DFT results

## SiO2 in P6322, +2.4% uniaxial strain along [0001]
Vashishta (force field) results
V/N: 15.4 Å³ per atom
experimental value: unstrained SiO2 (P3221): volume 12.58 Å³/atom (298 K, diffraction)